DFT results

Al8P5As3 (Amm2) was studied in hybrid DFT (HSE06), where its computed band gap equals 2.06 eV. Within MN15-L, the Ti-Ta-Mo compound TiTa₂Mo₅ (I4/mmm) is found to have a density of states within about 0.2 eV of the Fermi level of 0.731 states/eV per atom. Measurements on unstrained Pb5SO8 (P21/c) find a volume of 17.52 Å³/atom (diffraction). Pb₅SO₈ (P2₁/c) (-1% (001) biaxial strain) was studied in PET-OMAD-S (machine-learned potential), where its volume equals 17.5 Å³ per atom. Within optB88-vdW, Sc₂S₂Se (R3̄m) is found to have a computed smallest direct gap of 2.196 eV.